Crystal; Space group; System; Method; Mean atomic volume [Å3/atom]; lab value
NbScSrBaO6; No. 146; -; r²SCAN; 13.6; -
In2PtGeO6; No. 146; +2.4% uniaxial strain along [0001]; r²SCAN; 12.0; -
V2OH2F2; No. 15; -; r²SCAN; 10.9; -
Cu3MoS4; No. 111; -; SevenNet-0 (machine-learned potential); 19.2; -
V2C; No. 164; -; HSE06; 10.5; V2C (Pbcn): volume = 10.99 Å³/atom (diffraction)
Al3Cu2; No. 164; +1.6% biaxial strain in the (10-10) plane; EAM (force field); 16.1; -
InHf3; No. 194; -; MACE-MPA-0 (machine-learned potential); 21.9; -
RhCs3F6; No. 148; -; HSE06; 21.7; -